DFT results

| compound | symmetry | case | method | remark | result | lab value |
|---|---|---|---|---|---|---|
| Na2ZnSn2S6 | Fdd2 | - | r²SCAN | - | a 13.073 Å; b lattice parameter 23.717 Å; unit-cell edge length c 7.335 Å | a = 12.951, b = 23.58, c = 7.285 Å (293 K, diffraction, on the paper's own axes) |
| trigonal FeBr₂ | P3̄m1 | - | BLYP | it relaxed far from the starting structure | a 3.851 Å; unit-cell edge length c 10.868 Å | a = 3.772 Å (CdI2 type) |
| dysprosium gallium garnet (Dy₃Ga₅O₁₂) | - | geometry: r2SCAN-rVV10 | r²SCAN | - | high-frequency dielectric constant 3.85 | - |
| monoclinic NaBa₂Cu₃S₅ | C2/m | geometry: r2SCAN | mTASK | - | calculated smallest valence-to-conduction band separation at the same k-point 1.63 eV | - |
| Cu3PS4 | Pmn21 | - | r²SCAN | - | mean atomic volume 17.2 Å³ per atom | volume 17.52 Å³/atom (diffraction) |
| CaC2-type LuC₂ | - | - | r²SCAN | - | mean atomic volume 12.9 Å³ per atom | - |
| monoclinic LiN₃ | C2/m | - | GGA-PBEsol | - | ΔHf -0.20 eV/atom | formation enthalpy 0.028 eV/atom (298 K) |
| orthorhombic MgCr₂O₄ | Cmcm | - | PBE0 | - | bulk modulus B0 206 GPa | bulk modulus 185.4 GPa (with its pressure derivative fixed at 4, by x-ray diffraction under pressure) |
| GdC2 | I4/mmm | - | revPBE | - | a 3.769 Å; unit-cell edge length c 6.298 Å | a = 3.718, c = 6.275 Å (α, tetragonal CaC2 type) |
| NaCl-type BaSe | - | - | HSE06+D3 | - | high-frequency dielectric constant 4.79 | electronic permittivity 4.97 (rock-salt) |
| orthorhombic InBr | Cmcm | - | SCAN | - | ΔHf -0.75 eV/atom | formation enthalpy -41.9 kcal/mol, or -0.908 eV/atom (298 K) |
| YAG (Y3Al5O12) | Ia-3d | on the r2SCAN structure | G0W0@PBE | - | calculated band-gap energy 7.16 eV | band gap 6.5 eV |
| trigonal (NH₄)₆Sb₄(SO₄)₃F₁₂ | P3 | - | revPBE+D3 | - | mean atomic volume 10.6 Å³ per atom | - |
| orthorhombic Ir₂S₃ | Pbcn | - | PBE+D3 | - | a 8.448 Å; b lattice parameter 6.009 Å; unit-cell edge length c 6.134 Å | - |
| cotunnite-type SnCl2 | Pnma | on the r2SCAN+rVV10 structure | r2SCAN0 | - | calculated band-gap energy 4.85 eV | band gap 3.9 eV (300 K, diffuse reflectance) |
| A15 V₃Ir | Pm3̄n | - | SCAN | - | vL 6.50 km/s; S-wave velocity VS 3.61 km/s; T_Debye 504 K | Debye temperature 445 K (A15) |
| cubic Bi₄Ge₃O₁₂ | I4̄3d | - | HSE06, corrected for spin-orbit coupling | - | calculated smallest valence-to-conduction band separation at the same k-point 4.60 eV | band gap 4.1 eV (eulytite, 298 K, approximate) |
| δ-VN | - | - | LAK | - | ΔHf -1.13 eV/atom | formation enthalpy -217.1 kJ/mol (combustion calorimetry) |
| rhombohedral KIO₃ | - | - | GGA-PBE | - | mean atomic volume 19.1 Å³ per atom | KIO3 (P1): volume 17.76 Å³/atom (diffraction) |
| β-Bi₂Mo₂O₉ | - | - | SCAN | - | ΔHf -1.80 eV/atom | - |
| orthorhombic RbPSe₆ | Pca2₁ | - | BLYP | it relaxed far from the starting structure | calculated band-gap energy 1.65 eV | - |
| chalcopyrite CuGaTe₂ | I4̄2d | geometry: r2SCAN-rVV10 | HSE06 with spin-orbit coupling | - | calculated band-gap energy 1.14 eV | band gap 1.23 eV (chalcopyrite) |
| orthorhombic Ba₂HgS₅ | Pnma | - | BEEF-vdW | - | ΔHf -1.20 eV/atom | - |
| HfB2O5 | P21/c | - | PBE+D3 | - | bulk modulus B0 225 GPa | bulk modulus 223 GPa (single crystal, synchrotron single-crystal X-ray diffraction in a diamond anvil cell) |
| cubic BAs | - | - | B3LYP | of the electrons alone, at long wavelengths | refractive index 2.97; Δn 0.000 | refractive index 3.04 (at 908 nm, Fabry-Perot interference) |
| monoclinic SeCl₄ | C2/c | - | PBE+D3 | - | ΔHf -0.49 eV/atom | formation enthalpy -183.3 kJ/mol (298 K) |
| cubic Laves phase ZrZn₂ | - | - | r2SCAN+D4 | - | magnetic moment per atom 0.37 Bohr magnetons per atom | saturation moment per atom 0.04 μB (magnetization measurement) |
| cubic HgF₂ | - | - | PBE0 | - | calculated band-gap energy 3.63 eV | - |
| cubic ZnS₂ | Pa3̄ | - | BEEF-vdW | - | ΔHf -0.39 eV/atom | - |
| orthorhombic ZnAs | - | - | BLYP | - | ΔHf -0.13 eV/atom | - |
| cubic Co₂TiGa | Fm3̄m | - | r2SCAN+D3 | in its own antiferromagnetic order | magnetic moment per atom 0.00 Bohr magnetons per atom | saturation moment per atom 0.205 μB (L2_1) |
| Tl-2212 (Tl₂Ba₂CaCu₂O₈) | - | - | vdW-DF3-opt2 | - | calculated band-gap energy 0.00 eV | - |